[DFT (r2SCAN)] strontium orthogermanate (Sr2GeO4) (space group I4/mmm): volume = 13.0 A^3/atom
[rVV10] Ta4C2Se2TeS (space group Cm): volume = 18.3 A^3/atom
[SevenNet-0+D3(BJ) (machine-learned potential)] Ga4PAsSb2 (space group Pmm2), uniaxially strained by -1.5% along [010]: volume = 24.6 A^3/atom
[rVV10] MgZnPb2Br8 (space group C2/m), uniaxially strained by -1.5% along [010]: volume = 30.6 A^3/atom
[MACE-MPA-0 (machine-learned potential)] LaIrBiO6 (space group P312): volume = 15.2 A^3/atom
[DFT-PBEsol] BaCu2GeSe4 (space group I222), +1.5% biaxial strain in the (001) plane: volume = 25.2 A^3/atom
[r²SCAN+rVV10] antimony(III) selenide (Sb2Se3) (space group P21/m) (remark: doubtful: it relaxed to a cell whose proportions differ from the given one's by over 8%): volume = 28.3 A^3/atom; vs expt.: Sb2Se3 (Pnma): volume 27.09 Å³/atom (diffraction)
[DFT (LDA)] NaLiO2 (space group P63/mmc): volume = 9.6 A^3/atom
[BEEF-vdW] CuPt-type InAlP2, at 1.5 GPa: volume = 23.1 A^3/atom
[SevenNet-l3i5+D3(BJ) (machine-learned potential)] In2Ga4PSb5 (space group P3m1): volume = 28.8 A^3/atom
[DFT-PBEsol] Y3AgAl5 (space group P-62m): volume = 20.5 A^3/atom
[DFT (r2SCAN)] Ga2Al2N3P (space group Cmm2), +1% equibiaxial strain in (001): volume = 13.1 A^3/atom
[DFT (r2SCAN)] BaCu2InSn (space group I-4m2): volume = 23.6 A^3/atom
[optB88-vdW] SrZnCdF6 (space group P312): volume = 15.6 A^3/atom
[rVV10] HgPbS2 (space group P-4m2), at 1.5 GPa: volume = 30.7 A^3/atom
[MS1] Nb3CrC4 (space group Pm-3m), +2% equibiaxial strain in (001): volume = 11.2 A^3/atom
[hybrid DFT (HSE06)] LaNi2P2 (space group I4/mmm), at 6 GPa: volume = 14.5 A^3/atom; vs expt.: LaNi2P2 (I4/mmm) at ambient pressure: volume 15.47 Å³/atom (diffraction)
[DFT-PBEsol] TaNb3Pd8 (space group C2/m): volume = 15.3 A^3/atom
[MACE-MPA-0 (machine-learned potential)] CaAu2AgZn2 (space group P-3m1), -2% biaxial strain in the (0001) plane: volume = 19.6 A^3/atom
[SOGGA] InGa3Sb3As (space group Pmm2), uniaxially strained by +1.5% along [100]: volume = 28.2 A^3/atom
[DFT (r2SCAN)] ZnCdAs2P2 (space group P1): volume = 21.8 A^3/atom
[DFT-PBEsol] sodium lanthanum disulfide (NaLaS2) (space group R-3m): volume = 24.8 A^3/atom
[DFT (LDA)] AgAu3In8 (space group Pm-3m): volume = 22.5 A^3/atom
[r²SCAN+rVV10] PtGa2S4 (space group C2/m): volume = 20.3 A^3/atom